At the PBEsol+SOC level, monoclinic HfV3S3Se5 [Pm] shows a net spin moment of 0.25 Bohr magnetons per atom.
According to mBEEF, cubic ScTiMn4 [F-43m] (-2% biaxial strain in the (111) plane) (remark: doubtful) has a net spin moment of 0.49 Bohr magnetons per atom.
According to PBEsol+SOC, tetragonal LaEuPo2 [P4/mmm] has a net spin moment of 1.75 Bohr magnetons per atom.
According to HSE06+D3(BJ), hexagonal TiSTe [P-6m2] (on the lattice of MoSTe) (remark: doubtful) has a net spin moment of 0.22 Bohr magnetons per atom.
According to LDA, orthorhombic iron(II) oxide (FeO) [Cmc21] (on the lattice of CoO) has a net spin moment of 0.00 Bohr magnetons per atom.
At the HSE level, L12 Mn3Ge (+2.4% uniaxial strain along [001], other dimensions held) shows a net spin moment of 3.23 Bohr magnetons per atom. Experiment gives unstrained Mn3Ge (D0_22, I4/mmm) a saturation moment per atom of 0.23 μB (298 K, composition Mn3.4Ge).
At the HSE level, WCo5 [P-62m] (remark: doubtful: the cell isn't fully relaxed) shows a net spin moment of 1.49 Bohr magnetons per atom.
According to PBEsol+U, tetragonal AgMn2InTe4 [I-42m] (+1.5% biaxial strain in the (001) plane) has a net spin moment of 0.00 Bohr magnetons per atom.
According to GGA-PBEsol, tetragonal Mn2RuAl2Ga [I4mm] has a net spin moment of 0.70 Bohr magnetons per atom.
At the TASK level, rhombohedral PtNi [R-3m] shows a net spin moment of 0.57 Bohr magnetons per atom. In the lab, Ni0.5Pt0.5 (alloy, Fm-3m) shows a saturation moment per atom of 0.22 μB (average moment per atom).
At the HISS level, MnNiCu2 [I4/mmm] (on the lattice of MnPtCu2) shows a net spin moment of 1.28 Bohr magnetons per atom.
At the LDA level, orthorhombic MnPt2 [Immm] (on the lattice of VPt2) shows a net spin moment of 1.03 Bohr magnetons per atom.
According to AM05, Sc3FeO [Pm-3m] (-0.5% biaxial strain in the (111) plane) has a net spin moment of 0.24 Bohr magnetons per atom.
According to r2SCAN+rVV10, trigonal MoZnInF6 [P312] has a net spin moment of 0.33 Bohr magnetons per atom.
According to r²SCAN, monoclinic VSi2I6 [C2/m] has a net spin moment of 0.33 Bohr magnetons per atom.
At the optB86b-vdW+U level, RbFeSe2 [C2/c] shows a net spin moment of 0.00 Bohr magnetons per atom.
At the GGA-PBEsol level, Sr2FeWO6 [Fm-3m] shows a net spin moment of 0.40 Bohr magnetons per atom.
At the r²SCAN level, orthorhombic TaOsFeZn [Imm2] shows a net spin moment of 0.23 Bohr magnetons per atom.
At the GGA-PBEsol level, cubic Gd3ScO [Pm-3m] (+2.4% biaxial strain in the (001) plane, other dimensions held) (remark: not the ground state) shows a net spin moment of 4.35 Bohr magnetons per atom.
According to r²SCAN, ScFe [Pm-3m] has a net spin moment of 0.76 Bohr magnetons per atom.
At the vdW-DF-cx level, tetragonal YTiCu2 [P4/mmm] (on the lattice of YTiRu2) shows a net spin moment of 0.17 Bohr magnetons per atom.
At the r2SCAN+rVV10 level, tetragonal Y6Co4NiPd [I4/mmm] shows a net spin moment of 0.19 Bohr magnetons per atom.
At the HSEsol level, orthorhombic MnCd3O4 [Pmmm] (on the lattice of MgCd3O4) shows a net spin moment of 0.62 Bohr magnetons per atom.
At the r2SCAN+rVV10 level, RuAlCl6 [R-3m] (+2% uniaxial strain along [0001]) (remark: not the ground state) shows a net spin moment of 0.00 Bohr magnetons per atom.
According to LDA+SOC, orthorhombic MnZn5 [Cmmm] has a net spin moment of 0.42 Bohr magnetons per atom.
At the LDA level, orthorhombic Fe2Co4NiPtB4 [Amm2] shows a net spin moment of 0.69 Bohr magnetons per atom.
According to rMGGAC, monoclinic Hf2TaVS4Se4 [C2/m] has a net spin moment of 0.17 Bohr magnetons per atom.
At the r²SCAN level, rhombohedral AuCrS2 [R-3m] (+2% biaxial strain in the (10-10) plane, other dimensions held) shows a net spin moment of 0.00 Bohr magnetons per atom.
At the GGA-PBEsol level, rhombohedral BaCrF6 [R-3m] (+1% biaxial strain in the (0001) plane) shows a net spin moment of 0.25 Bohr magnetons per atom.
At the HSE level, SrRhF6 [R-3] (on the lattice of CaRhF6) (remark: doubtful: it relaxed to a cell whose proportions differ from the given one's by over 8%) shows a net spin moment of 0.12 Bohr magnetons per atom.
At the GGA-PBEsol level, cubic BaCoIn3 [Pm-3m] (on the lattice of BaRuIn3) (remark: doubtful) shows a net spin moment of 0.00 Bohr magnetons per atom.
At the optB86b-vdW+U level, hexagonal EuAuGe [P-6m2] shows a net spin moment of 2.33 Bohr magnetons per atom.